Simulation summary

With PET-MAD-S 1.6+D3(BJ) (machine-learned potential), we obtain for Al5P3As2 (#44) a polycrystalline shear modulus in the Voigt-Reuss-Hill approximation of 44.89 GPa, an E_Hill of 112.7 GPa, a ν (Hill average) of 0.256, an empirical Vickers hardness estimate of 6.778 GPa, a polycrystalline P-wave velocity of 6.788 km/s and a transverse acoustic velocity vT in polycrystalline form of 3.890 km/s.
With CHGNet 0.3.0 (machine-learned potential), we obtain for Cu3Au-type Pt3V (ε_[001] = -1.5%, uniaxial) an atomic volume of 15.0 Å^3/atom. In the lab, unstrained Pt3V (Pm-3m) shows a volume of 14.59 Å³/atom (diffraction).
Calculations on SrBa2PbTeSe3 (Pm) with DFT-PBEsol yield a polycrystalline shear modulus in the Voigt-Reuss-Hill approximation of 22.53 GPa, an E_Hill of 57.23 GPa, a ν (Hill average) of 0.270, a polycrystalline P-wave velocity of 3.520 km/s and a transverse acoustic velocity vT in polycrystalline form of 1.975 km/s.
Calculations on ZnCd3Te4 (#38) (+3% axial strain along [100] at fixed cross-section) with DFT-PBEsol yield a minimum optical phonon frequency ω_min at the Γ point (imaginary modes negative) of 30.58 cm⁻¹.
With MS-PBEl, we obtain for Pb3CdSn2Te6 (Amm2) an E_form of -0.31 eV atom⁻¹.
Calculations on CaSr2BaSeS3 (#6) with AM05 yield an atomic volume of 28.2 Å^3/atom.
With HSE06+D3, we obtain for Lu2S2BrI (#25) a calculated energy gap of 3.62 eV.
Calculations on HgZn2S2Se (Imm2) with DFT-PBEsol yield a minimum optical phonon frequency ω_min at the Γ point (imaginary modes negative) of 32.29 cm⁻¹.
Calculations on AlAgCd2Te4 (#121) with PET-OMAD-S (machine-learned potential) yield a polycrystalline shear modulus in the Voigt-Reuss-Hill approximation of 15.89 GPa, an E_Hill of 42.59 GPa, a c11 of 58.24 GPa, a c12 of 37.55 GPa, a c13 of 37.71 GPa and a c33 of 56.20 GPa.
Calculations on Zn2InTi3 (#123) with DFT-HSE06 (remark: doubtful: it includes the strain energy of another functional's geometry) yield an E_form of -0.16 eV atom⁻¹.
With MACE-MPA-0 (machine-learned potential), we obtain for In4Au3 (#166) (remark: without LO-TO splitting) an ω_max(Γ) of 124 cm⁻¹.
With DFT-PBEsol, we obtain for Al5PAsSb3 (#44) a minimum optical phonon frequency ω_min at the Γ point (imaginary modes negative) of 52.04 cm⁻¹.
Calculations on Al3Ga2PSb4 (#160) with DFT-PBEsol yield a minimum optical phonon frequency ω_min at the Γ point (imaginary modes negative) of 36.12 cm⁻¹.
With HSE03, we obtain for ZrGa2-type Al2Ti (under biaxial strain of -3% in the (100) plane) an atomic volume of 15.1 Å^3/atom. As measured, unstrained Al2Ti (Cmmm) has a volume of 16.09 Å³/atom (diffraction).
With MACE-MPA-0 (machine-learned potential), we obtain for CuPt5 (#65) (remark: without LO-TO splitting) an ω_max(Γ) of 182 cm⁻¹.
Calculations on AlAsGeSe (#156) with rVV10 yield a c13 of 16.40 GPa, a c33 of 31.62 GPa, a c44 of 10.80 GPa and a ν (Hill average) of 0.255.